Simulation summary

formula; symmetry; system; measured; method; remark; result
TaWMo; I4mm; -; -; DFT-PBE; -; "density of states within about 0.2 eV of the Fermi energy 0.373 states/eV per atom; Fermi-surface average of vF 8.325 10⁵ m/s"
MgZn₂O₃; P3m1; at 6 GPa; -; DFT-PBE; -; cell volume per atom 11.8 Å^3/atom
VReS₄; -; two-dimensional crystal, -2% biaxial strain in its plane; -; DFT-r2SCAN; -; "mean nearest-neighbour (NN) spacing 2.331 angstrom; thickness between the outermost atoms 3.078 angstrom; shortest center-to-vertex distance in the V coordination polyhedron 2.322 angstrom; maximum first-shell V–neighbour separation r_max 2.331 angstrom"
Al₄P₂BiSb; Pmm2; +2.4% uniaxial strain along [010]; -; PBE+D3(BJ); -; cell volume per atom 25.5 Å^3/atom
barium dititanate (BaTi₂O₅); C2/m; -3% biaxial strain in the (001) plane; -; DFT-PBE; -; "maximum first-shell O–neighbour separation r_max 2.231 angstrom; out-of-plane strain normal to (001) 4.913 %"
PbC; P6̄m2; -; -; DFT-r2SCAN; doubtful: it includes the strain energy of another functional's geometry; E_f 1.94 eV/atom
ordered GaAs₀.₆Sb₀.₄; R3m; at 2 GPa; -; DFT-PBE; -; cell volume per atom 25.3 Å^3/atom
strontium aluminum niobate (Sr₂AlNbO₆); P4/mmm; +1.5% uniaxial strain along [100]; -; DFT-r2SCAN; -; "unit-cell parameter c 7.760 angstrom; density ρ 5.350 g/cc; mean nearest-neighbour (NN) spacing 2.083 angstrom; shortest center-to-vertex distance in the O coordination polyhedron 1.930 angstrom; maximum first-shell O–neighbour separation r_max 1.995 angstrom; mean strain normal to the load axis -0.352 %"
ordered InAs₀.₇₅Sb₀.₂₅; Amm2; -1.5% biaxial strain in the (001) plane; -; DFT-HSE06; doubtful: the step to a band edge, which was taken from another method's bands, may not hold here; calculated VBM–CBM gap 0.00 eV
B2 TiOs; Pm-3m; -; volume = 14.61 Å³/atom (diffraction); DFT-PBE; -; cell volume per atom 14.8 Å^3/atom
GeSi₄C; Imm2; -; -; r2SCAN+D3(BJ); -; density of states within about 0.2 eV of the Fermi energy 0.046 states/eV per atom
HfPt3S8; C2/m; -; -; PBE+D3(BJ); -; cell volume per atom 19.3 Å^3/atom
ordered GeS₀.₅Se₀.₅; -; two-dimensional crystal, +2% biaxial strain in its plane; -; PBE+SOC; -; VBM depth below vacuum 5.00 eV
ordered CdSe₀.₂₅S₀.₇₅; P4̄3m; -; -; SCAN; -; cell volume per atom 25.9 Å^3/atom
Sn₆C₅; C2/m; +4.5% shear strain between [010] and [001]; -; DFT-PBEsol; -; "density of states within about 0.4 eV of the Fermi energy 0.291 states/eV per atom; strain energy 6.284 meV atom⁻¹; τ_shear 2.885 GPa"
Na₃AuH₄O₄; Cm; -; -; HSE06@PBE; -; calculated smallest valence-to-conduction band gap at the same k-point 1.352 eV